Computed values

## Be3ZnO4 (#121), (001)-plane biaxial strain: +0.5%
DFT (PBE) results
calculated smallest direct gap: 4.459 eV

## MgTe3 (#113)
HSE06@PBE results
calculated smallest direct gap: 1.158 eV

## ordered Mg0.5Zn0.5O (#166)
PBE0@PBE results
calculated smallest direct gap: 5.255 eV
experiment: Mg0.5Zn0.5O (alloy, P63mc): band gap = 4.5 eV (film)

## CaMgFeH6 (F-43m), -0.75% biaxial strain in the (110) plane
GW (G0W0@PBE) results
calculated smallest direct gap: 2.644 eV